DFT results

When wurtzite CdTe (P6_3mc, #186) is calculated with HSE, the theoretical band gap is 1.61 eV. In experiments on CdTe (P63mc), the band gap is 1.47 eV (film, UV-Vis absorption).